| Compound | Symmetry | Functional | Cell volume per atom [Å^3/atom] | measured |
|---|---|---|---|---|
| TiNbTe3 | Cm | r²SCAN+rVV10 | 26 | - |
| Li2CrO3 | C2/m | r²SCAN | 8 | - |
| Al2O3 | Cmc21 | HSE06 | 13 | Al2O3 (R-3c): volume = 8.47 Å³/atom (diffraction) |
| ThSe | Fm-3m | PBEsol | 25 | volume = 25.19 Å³/atom (diffraction) |
| Co3Be17Al4 | P-43m | r²SCAN | 9 | - |
| AgAlSi2P4 | Pmn21 | HSE06+D3 | 19 | - |
| Ca3Mo2O7 | Cc | r²SCAN+U | 13 | - |
| TiGaSi | Cmcm | r²SCAN | 15 | - |